monoclinic Si₃O₅(OH)₂ (C2), start: r²SCAN | G₀W₀@r2SCAN | least direct gap by G0W0 from r2SCAN: 9.78 eV | excess of the least direct gap over the band gap by G0W0 from r2SCAN: 0.04 eV
AlPO4 (Cmcm) | G₀W₀@r2SCAN | least direct gap by G0W0 from r2SCAN: 9.13 eV | excess of the least direct gap over the band gap by G0W0 from r2SCAN: 0.10 eV
cubic NaCaSb (F4̄3m), start: r²SCAN | G₀W₀@r2SCAN | least direct gap by G0W0 from r2SCAN: 2.97 eV | excess of the least direct gap over the band gap by G0W0 from r2SCAN: 0.24 eV
β-NaCaAlF₆ | G₀W₀@r2SCAN | least direct gap by G0W0 from r2SCAN: 12.49 eV | excess of the least direct gap over the band gap by G0W0 from r2SCAN: 0.02 eV
orthorhombic TiSnS₃ (Pnma), start: r²SCAN | G₀W₀@r2SCAN | least direct gap by G0W0 from r2SCAN: 0.98 eV | excess of the least direct gap over the band gap by G0W0 from r2SCAN: 0.03 eV
monoclinic potassium bisulfate (KHSO₄) (P2₁), start: r²SCAN | G₀W₀@r2SCAN | least direct gap by G0W0 from r2SCAN: 9.74 eV | excess of the least direct gap over the band gap by G0W0 from r2SCAN: 0.02 eV
scheelite-type sodium perrhenate, start: r²SCAN | G₀W₀@r2SCAN | least direct gap by G0W0 from r2SCAN: 6.44 eV | excess of the least direct gap over the band gap by G0W0 from r2SCAN: 0.00 eV
Si3O6N2 (Fmm2) | G₀W₀@r2SCAN | least direct gap by G0W0 from r2SCAN: 10.23 eV | excess of the least direct gap over the band gap by G0W0 from r2SCAN: 0.00 eV
orthorhombic LaBiO₂Te (Pnma), start: r²SCAN | G₀W₀@r2SCAN | least direct gap by G0W0 from r2SCAN: 2.40 eV | excess of the least direct gap over the band gap by G0W0 from r2SCAN: 0.28 eV
CsCl-type rubidium bromide (Pm3̄m) | G₀W₀@r2SCAN | least direct gap by G0W0 from r2SCAN: 7.27 eV | excess of the least direct gap over the band gap by G0W0 from r2SCAN: 0.16 eV [measured: RbBr (rock salt, Fm-3m): band gap 7.2 eV (mostly low-temperature values)]
2H-MoTe2 (P63/mmc), start: r²SCAN | G₀W₀@r2SCAN | least direct gap by G0W0 from r2SCAN: 1.45 eV | excess of the least direct gap over the band gap by G0W0 from r2SCAN: 0.09 eV [measured: smallest direct gap 1.03 eV (room-temperature photoluminescence)]
InSBr (P21/c) | G₀W₀@r2SCAN | least direct gap by G0W0 from r2SCAN: 3.81 eV | excess of the least direct gap over the band gap by G0W0 from r2SCAN: 0.00 eV
hexagonal YHTe (P6̄m2) | G₀W₀@r2SCAN | least direct gap by G0W0 from r2SCAN: 2.62 eV | excess of the least direct gap over the band gap by G0W0 from r2SCAN: 0.04 eV
tetragonal zirconium germanate (ZrGeO₄) (I4₁/a) | G₀W₀@r2SCAN | least direct gap by G0W0 from r2SCAN: 6.48 eV | excess of the least direct gap over the band gap by G0W0 from r2SCAN: 0.15 eV
chalcopyrite magnesium silicon phosphide, start: r²SCAN | G₀W₀@r2SCAN | least direct gap by G0W0 from r2SCAN: 2.34 eV | excess of the least direct gap over the band gap by G0W0 from r2SCAN: 0.00 eV [measured: band gap 2.03 eV (chalcopyrite)]
(H3O)MgF3·6H2O (P31c), start: r²SCAN | G₀W₀@r2SCAN | least direct gap by G0W0 from r2SCAN: 9.95 eV | excess of the least direct gap over the band gap by G0W0 from r2SCAN: 0.00 eV
Zn3PCl3 (Pm) | G₀W₀@r2SCAN | least direct gap by G0W0 from r2SCAN: 3.33 eV | excess of the least direct gap over the band gap by G0W0 from r2SCAN: 0.00 eV
CsSbF6 (Fm-3m) | G₀W₀@r2SCAN | least direct gap by G0W0 from r2SCAN: 11.49 eV | excess of the least direct gap over the band gap by G0W0 from r2SCAN: 0.00 eV
cubic Cs₂NaAlF₆ (Fm3̄m) | G₀W₀@r2SCAN | least direct gap by G0W0 from r2SCAN: 11.69 eV | excess of the least direct gap over the band gap by G0W0 from r2SCAN: 0.05 eV
tetragonal Tl₅S₂Br (I4/mcm), start: r²SCAN | G₀W₀@r2SCAN | least direct gap by G0W0 from r2SCAN: 1.03 eV | excess of the least direct gap over the band gap by G0W0 from r2SCAN: 0.00 eV
orthorhombic Sr₃In₂P₄ (Pnnm), start: r²SCAN | G₀W₀@r2SCAN | least direct gap by G0W0 from r2SCAN: 1.52 eV | excess of the least direct gap over the band gap by G0W0 from r2SCAN: 0.00 eV
tetragonal potassium tetrafluorochlorate (KClF₄) (I4/mcm), start: r²SCAN | G₀W₀@r2SCAN | least direct gap by G0W0 from r2SCAN: 8.07 eV | excess of the least direct gap over the band gap by G0W0 from r2SCAN: 0.05 eV
orthorhombic BiHgO₂Br (Pbcn), start: r²SCAN | G₀W₀@r2SCAN | least direct gap by G0W0 from r2SCAN: 3.21 eV | excess of the least direct gap over the band gap by G0W0 from r2SCAN: 0.13 eV
CsCl-type potassium fluoride, start: r²SCAN | G₀W₀@r2SCAN | least direct gap by G0W0 from r2SCAN: 11.25 eV | excess of the least direct gap over the band gap by G0W0 from r2SCAN: 0.04 eV [measured: KF (Fm-3m): band gap 10.8 eV]